Ag2CuAsTe4 (#82), (110) in-plane biaxial strain of +1% by r2SCAN => softest optical mode frequency at q = 0 (negative if unstable) 25.18 cm^-1
MgZnS2 (P3m1), +1% uniaxial strain along [1-100] by PBEsol => softest optical mode frequency at q = 0 (negative if unstable) 73.43 cm^-1, lattice thermal conductivity (κ_xx + κ_yy + κ_zz)/3 at 300 K 14.85 W/mK, in-plane (⊥ c) lattice thermal conductivity at 300 K 16.14 W/mK, lattice thermal conductivity parallel to c (300 K) 12.28 W/mK, average lattice thermal conductivity of the isotopically pure crystal at 300 K 15.44 W/mK
LaPt2PdSi2 (P-3m1) by PBEsol (remark: without LO-TO splitting) => maximum zone-center phonon frequency (no LO-TO splitting) 326 cm^-1
Ca3Hf2O7 (calcium hafnium oxide) (#139) by PBEsol => softest optical mode frequency at q = 0 (negative if unstable) -151.4 cm^-1, mean clamped-ion dielectric constant 4.323, polarization-averaged long-wavelength refractive index 2.079, birefringence n_∥ − n_⊥ relative to the optic axis 0.031
NaCuHgHfSSe3 (P1) by HSE06 => theoretical E_g^dir 1.785 eV, hole effective mass m_h* harmonically averaged over directions 1.416 m_0
Sc2IrNi (Cmmm) by r2SCAN => mean atomic volume 16.1 Å3/atom
half-Heusler TiIrSb (#216), +2.4% uniaxial strain parallel to [110] by PBEsol => theoretical E_g^dir 1.599 eV; vs experimental value: unstrained TiIrSb (F-43m): smallest direct gap 2.4 eV (powder, diffuse reflectance)
ordered ZnS0.2Te0.8 (#44) by revPBE0 => theoretical band gap 2.63 eV
Mo-Al compound MoAl5 (#38) by PBEsol => electronic DOS in a window of about ±0.2 eV centered on the Fermi energy 0.461 states/eV per atom, arithmetic mean of the Voigt and Reuss shear moduli 31.56 GPa, E_Hill 86.94 GPa, Drude plasma energy ħω_p averaged over directions 5.732 eV, direction-averaged ρλ 10.83 10⁻¹⁶ Ω m², ν_VRH 0.378
AlRhF6 (aluminum rhodium fluoride) (#148), +3% uniaxial strain parallel to [1-100] by MACE-MPA-0+D3(BJ) (machine-learned potential) => strain energy E_s 1.675 meV/atom, uniaxial normal stress (compression negative) 1.538 GPa
Ba-Pt-Zn compound BaPt2Zn2 (#139) by r2SCAN+SOC => mean atomic volume 20.8 Å3/atom
Li3CuAg2At6 (#157) by r2SCAN => density ρ 5.994 g/cm³, mean nearest-neighbour distance 2.806 Å, a-axis length 8.111 Å, unit cell dimension c 7.586 Å, average distance from the Cu site to its 4 nearest neighbors 2.711 Å
ordered Hg0.75Cd0.25Se (#160), lattice parameters set to Hg3ZnSe4 values by PET-OMat-S (machine-learned potential) => softest optical mode frequency at q = 0 (negative if unstable) 17.93 cm^-1
NiO2 (nickel oxide) (#186), (0001) in-plane biaxial strain of -0.75% by r2SCAN+D3(BJ) => softest optical mode frequency at q = 0 (negative if unstable) 34.78 cm^-1
NaAlH4 (sodium aluminum hydride) (#63), lattice parameters set to NaGaH4 values by r2SCAN+D3(BJ) => softest optical mode frequency at q = 0 (negative if unstable) 44.50 cm^-1, mean clamped-ion dielectric constant 2.747, polarization-averaged long-wavelength refractive index 1.657
Al2AsBi (#122) by r2SCAN => softest optical mode frequency at q = 0 (negative if unstable) 61.85 cm^-1
HfPt2Au (I4/mmm) by LDA => electronic DOS in a window of about ±0.2 eV centered on the Fermi energy 0.289 states/eV per atom, mean magnitude of the group velocity on the Fermi surface 6.847 10⁵ m/s
Hf-Ti-Hg compound HfTiHg (#129) by r2SCAN => mean atomic volume 19.9 Å3/atom
Ge3SnTe4 (R-3m) by MACE-MPA-0 (machine-learned potential) => formation enthalpy -0.15 eV atom⁻¹
W-Ru-Al compound WRuAl2 (#63) by PBEsol+DMFT => theoretical band gap 0.00 eV
Ga5NP4 (#82) by PBEsol (remark: without LO-TO splitting) => maximum zone-center phonon frequency (no LO-TO splitting) 536 cm^-1
Na2Ga2SSe3 (#5) by PBEsol => CBM effective mass 0.22 m_0
B4P2AsSb (#156) by PET-OMat-S (machine-learned potential) => bulk modulus B 131 GPa
KRbLi2Cd2O4 (#8) by r2SCAN+D3(BJ) (remark: doubtful: it includes the strain energy of another functional's geometry) => formation enthalpy -1.48 eV atom⁻¹
IrSnTe4 (C2/m) by mBEEF => electronic DOS in a window of about ±0.2 eV centered on the Fermi energy 0.452 states/eV per atom
CaAg2Te2 (calcium silver telluride) (#164) by PBEsol => formation enthalpy -0.67 eV atom⁻¹
NaScCuAgCl6 (R3) by BEEF-vdW => formation enthalpy -1.52 eV atom⁻¹
In3GaAlP5 (indium gallium aluminum phosphide) (#160) by r2SCAN => formation enthalpy -0.44 eV atom⁻¹
MgCd4Se2Te3 (R3m), at 6 GPa by r2SCAN => mean atomic volume 29.0 Å3/atom
Be2Hg4TeSe5 (#8), (001) in-plane biaxial strain of -3% by HSE06 => theoretical E_g^dir 0.987 eV, strain energy E_s 16.66 meV/atom, mean in-plane normal stress in the tension-positive convention -3.569 GPa
SrCdC2N4 (#166), (2,2) superlattice by r2SCAN => mean atomic volume 15.2 Å3/atom
Ra2ZnWO6 (radium zinc tungsten oxide) (#225) by HISS => softest optical mode frequency at q = 0 (negative if unstable) 97.94 cm^-1